DFT results

M11 run on lithium orthovanadate (Li3VO4) [I4/mmm], at the lattice parameters of Li3NbO4 finished: calculated minimum vertical band gap = 6.753 eV; vs observed: unstrained Li3VO4 (Pmn21): optical gap 3.87 eV (single crystal, UV-visible transmission edge)
LC-ωPBE run on Cs2PbF2Br2Cl2 [Fmmm] finished: calculated minimum vertical band gap = 7.771 eV
HSE06 run on ScInS2 [P6_3/mmc], (10-10) in-plane biaxial strain of -0.5% finished: calculated minimum vertical band gap = 2.192 eV, reciprocal of the direction-averaged inverse hole effective mass = 0.287 m_e, strain energy = 0.404 meV/atom, average in-plane normal stress (+ tensile, − compressive) = -0.579 GPa
DSH run on CaAg2C2O6 [P-3] finished: calculated minimum vertical band gap = 6.711 eV
HSE06 run on scheelite SrWO4 [I41/a], -2.4% biaxial strain in the (110) plane finished: calculated minimum vertical band gap = 5.986 eV, strain energy = 8.127 meV/atom, average in-plane normal stress (+ tensile, − compressive) = -3.201 GPa
PBE0 run on InGaAlP3 [P3m1] finished: calculated minimum vertical band gap = 2.582 eV
PBEsol run on CsAl5S8 [C2/m] finished: calculated minimum vertical band gap = 2.337 eV
r²SCAN run on Cu6TaVTe8 [P-4m2], +3% (110) biaxial strain, out-of-plane dimension fixed finished: calculated minimum vertical band gap = 0.988 eV